Calculated properties

Crystal	Space group	Case	Theory	Remark	Result	experiment
trigonal TaMo₃S₇Te	No. 156	-	rMS-RPBEl	-	DOS near EF (about ±0.4 eV) 0.241 states/eV per atom	-
tetragonal La₂AgAl₇	No. 99	Zn at the Al position (Zn_Al) (site 4 of 5), 1/28 substitution	r2SCAN+SOC	doubtful: it includes the strain energy of another functional's geometry	substitutional energy -0.20 eV	-
monoclinic Ca₂Pd₂In₃	No. 12	(110) surface, film thickness 8.0 Å	MGGAC	-	work function φ 3.24 eV	-
ScInN2	Pmma	O substituting for N (next to 5 In and 1 Sc), 1 in 16	GGA-PBEsol	-	substitutional energy -2.25 eV	-
tetragonal CaMnRhP₂	No. 119	-	PBEsol+SOC	-	theoretical band gap 0.00 eV	-
rhombohedral Sc₂PAs	No. 166	(11-20) surface, film thickness 5.6 Å	HISS	-	theoretical band gap 0.00 eV	-
monoclinic Sn₃Si₄	No. 12	neutral Sn interstitial (Snᵢ), supercell of 42 atoms	HSE06	doubtful: the cell, or its vacuum, may be too small for this result	DOS near EF (about ±0.4 eV) 0.102 states/eV per atom	-
PdCuSn4	Fmmm	neutral Cu-on-Sn antisite, 24-atom cell, from the pure elements	r2SCAN+D3(BJ)-ATM	doubtful	defect formation enthalpy ΔHf 0.25 eV	-
KMnSb	P4/nmm	-	MACE-MPA-0 (machine-learned potential)	not the ground state	formation energy -0.18 eV/atom	-
tetragonal CsAgCl₂	-	-	r²SCAN	-	average volume per atom 31.6 A^3/atom	CsAgCl2 (Cmcm): volume 29.84 Å³/atom (diffraction)
tetragonal Co₂Ni	No. 139	(100) surface, film thickness 3.7 Å	LDA	-	work function φ 4.44 eV	-
tetragonal La₁₂In₃Al	No. 123	-	BEEF-vdW	-	DOS near EF (about ±0.4 eV) 1.343 states/eV per atom	-
tetragonal HfZrIr₄Zn₂	No. 123	neutral Zr-site vacancy (V_Zr), supercell of 32 atoms	BEEF-vdW	-	DOS near EF (about ±0.4 eV) 0.331 states/eV per atom	-
Ga2AlNP2	I-4m2	(100) surface, 7.3 Å film	HSE06	-	CBM depth below vacuum 4.11 eV	-
orthorhombic MgHgS₂	No. 33	-	PET-OMat-S (machine-learned potential)	without LO-TO splitting	highest phonon wavenumber at q = 0 (without LO–TO splitting) 339 cm-1	-
CaTiO3	R-3	S substituting for O, 1 in 24	HISS	-	theoretical max. energy gap near EF 5.012 eV; theoretical gap between the highest occupied and lowest unoccupied levels 5.012 eV	undoped CaTiO3 (orthorhombic, Pnma): band gap 3.6 eV
orthorhombic AuAg₂	No. 71	(100) surface, film thickness 10.0 Å	r²SCAN	-	⟨dNN⟩ 2.840 angstrom; height difference between the highest and lowest nuclei in the film 8.551 angstrom; smallest interatomic separation 2.811 angstrom	-
BiSbS2I2	Pmn21	-	rev-vdW-DF2	-	formation energy -0.60 eV/atom	-
tetragonal BaPdP	No. 109	(100) surface, film thickness 6.6 Å	TM	-	work function φ 3.23 eV	-
BaRh2GaAs	I4mm	(100) surface, 6.3 Å film	r²SCAN	-	⟨dNN⟩ 2.600 angstrom; height difference between the highest and lowest nuclei in the film 4.911 angstrom; smallest interatomic separation 2.341 angstrom	-
orthorhombic Ca₂In₈Sn	No. 65	Ga at the In position (Ga_In) (site 3 of 3), 1/24 substitution	PET-OMAD-S (machine-learned potential)	-	substitutional energy 0.11 eV	-
orthorhombic MnSbSe₂Br	No. 62	(001) surface, film thickness 12.7 Å	LDA	not the ground state	ionisation energy 4.74 eV	-
tetragonal NbWO₄	No. 109	(110) surface, film thickness 4.9 Å	PBEsol+DMFT	-	max. long-lived d moment (PM state) 0.000 μ_B; largest instantaneous d-shell magnetic moment 1.444 μ_B; mass enhancement m*/m 1.036	-
monoclinic Co₃NiB₄	No. 6	-	r²SCAN	-	bulk elastic modulus 312 GPa	-
orthorhombic Ti₃AgCu₄	No. 25	-	HSE06	-	DOS near EF (about ±0.4 eV) 0.538 states/eV per atom	-
tetragonal ZrNbGa	No. 129	-	optB88-vdW	doubtful: it includes the strain energy of another functional's geometry	formation energy -0.42 eV/atom	-
orthorhombic Ba₃Au₃In₆Si₂Ge	No. 42	-	r²SCAN	-	formation energy -0.56 eV/atom	-
trigonal LaPt₄Ni	No. 162	neutral La-site vacancy (V_La) (next to 6 Ni and 12 Pt), supercell of 36 atoms	r²SCAN	-	average outward displacement of the defect's nearest neighbors -0.024 angstrom; largest displacement of a host atom 0.141 angstrom	-
Ga8Se3S5	P3m1	neutral Se vacancy (site 2 of 3), 48-atom cell, from the pure elements	LDA	doubtful: it includes the strain energy of another functional's geometry	defect formation enthalpy ΔHf 2.62 eV	-
orthorhombic Ti₂VSi₃	No. 38	(010) surface, film thickness 3.7 Å	r²SCAN	-	⟨dNN⟩ 2.515 angstrom; height difference between the highest and lowest nuclei in the film 1.979 angstrom; smallest interatomic separation 2.493 angstrom	-
orthorhombic BeHg₃Te₄	No. 38	I at the Te position (I_Te) (next to 1 Be and 3 Hg), 1/16 substitution	r²SCAN	-	substitutional energy 0.29 eV	-
hexagonal ZrAuIn	No. 189	-	HISS	-	DOS near EF (about ±0.2 eV) 0.311 states/eV per atom	-